First-principles data

Within r2SCAN, of the electrons alone, at long wavelengths, Rb2Sr(CO3)2 (R-3m) is found to have a refractive index of 1.572 and a birefringence of 0.152. Within DFT (r2SCAN), AcBiBr (Cmcm) (wavelength: 633, thickness: 10) is found to have a chroma C* of 8, a share of sunlight that a flat surface absorbs of 61 %, a transmittance of daylight through a film 10 nm thick of 65 %, a width of the hyperbolic range of photon energy of 1.55 eV and a contrast of the reflectance between polarisations at 633 nm of 27 points. Within rev-vdW-DF2, ZnNH (P4/nmm) is found to have a volume of 10.4 Å³/atom. Within r2SCAN+rVV10, Bi2Br3Cl3 (R32) is found to have a density of 5.09 g/cm³, an energy above competing phases of 28 meV/atom and a cohesive energy of 2.67 eV/atom. Measurements on TlCuZrSe3 (Cmcm) find a thermal conductivity of 0.88 W/(m K) (295 K). Within Boltzmann equation in r2SCAN, TlCuZrSe3 (Cmcm) (temperature: 300) is found to have a mean lattice thermal conductivity at 300 K by the Boltzmann equation in r2SCAN of 1.04 W/(m K). As measured, GeS2 (amorphous) has an optical gap of 3.07 eV (298 K, Tauc gap). tetragonal GeS2 (I-42d) was studied in hybrid DFT (HSE06), where its calculated band gap equals 3.62 eV. Within DFT (r2SCAN), LaSiH (Cmcm) is found to have a volume of 18.1 Å³/atom. Within hybrid DFT (HSE06), Ca2NiTiO6 (C2/m) is found to have a calculated band gap of 1.90 eV. BaRu2P2 (I4/mmm) was studied in DFT (r2SCAN), where its formation energy equals -1.08 eV/atom. Within DFT (r2SCAN), LuNiAl4 (Cmcm) is found to have a spin polarisation of the current, negative for the minority spin of 0.0 %, a lowest plasma frequency of any direction of 2.80 eV, a highest plasma frequency of any direction of 5.41 eV, a resistivity times mean free path of 16.6 10⁻¹⁶ Ω m², a resistivity times mean free path, along the best axis of 11.9 10⁻¹⁶ Ω m² and a resistivity times mean free path, along the worst axis of 37.0 10⁻¹⁶ Ω m². Y5In2As (Ama2) was studied in DFT (r2SCAN), where its calculated band gap equals 0.00 eV. CaLu2C6 (C2/m) (spin polarisation off) was studied in DFT (r2SCAN), where its volume equals 13.4 Å³/atom.